PbMg₂SeTe₂ (Cm)
functional: MACE-MPA-0 (machine-learned potential)
remark: without LO-TO splitting
highest optical phonon frequency at Γ: 261 cm-1

Nb3Pd2 (I4/mmm), -3% biaxial strain in the (001) plane
functional: GGA-PBEsol
average DOS within approximately ±0.2 eV of the Fermi level: 0.721 states/eV per atom
E(ε) − E(0): 37.88 meV per atom
average in-plane normal stress (+ tensile, − compressive): -12.97 GPa

ZnAlBS4 (I-4)
functional: GGA-PBEsol
remark: without LO-TO splitting
highest optical phonon frequency at Γ: 662 cm-1

ordered Cd₀.₂₅Zn₀.₇₅Se (P4̄m2), ε_biax = +1.5% in the (110) plane
functional: DFT-LDA
lowest optical phonon frequency at Γ (imaginary shown as negative): 42.90 cm-1

Li7TaO6 (R3), -1.2% biaxial strain in the (0001) plane
functional: HSE
calculated energy band gap: 5.69 eV

Ta₂SiP₃ (P4̄m2)
functional: HSE
calculated energy band gap: 0.00 eV

Sr₂In₂Si₂PN₅ (P1)
functional: DFT-LDA
CBM effective mass: 0.30 m_0

Mo₂Ru₃ (I4/mmm)
functional: HSE
remark: doubtful: it includes the strain energy of another functional's geometry
formation enthalpy: 0.21 eV per atom

Al₃PAs₂ (Imm2)
functional: r²SCAN
lowest optical phonon frequency at Γ (imaginary shown as negative): 104.5 cm-1
isotropic average of the lattice thermal conductivity tensor at room temperature: 56.42 W/(m K)
κl,avg (300 K, no isotope scattering): 56.42 W/(m K)

LaIn₂O₄I (P4/mmm)
functional: HSE
lowest optical phonon frequency at Γ (imaginary shown as negative): -66.07 cm-1

ScGe2SbSe5 (Cm)
functional: PET-OMat-S (machine-learned potential)
lowest optical phonon frequency at Γ (imaginary shown as negative): -40.65 cm-1

TiS₂ (P4₂/mnm), pressure: 2 GPa
functional: r²SCAN
average volume per atom: 19.2 Å³/atom
expt.: TiS2 (C2/m) at ambient pressure: volume = 39.12 Å³/atom (diffraction)

ordered HgSe₀.₄Te₀.₆ (R3m), -0.75% [11̄00] uniaxial strain
functional: r²SCAN
E(ε) − E(0): 0.173 meV per atom
σ (uniaxial, tension positive): -0.245 GPa

ordered ScSi₀.₅Ge₀.₅ (Pm)
functional: GGA-PBEsol
average volume per atom: 18.1 Å³/atom

MgZn₂Te₃ (P3m1)
functional: HSE
lowest optical phonon frequency at Γ (imaginary shown as negative): 37.50 cm-1

CuInSn (R-3m)
functional: GGA-PBEsol
B0: 73 GPa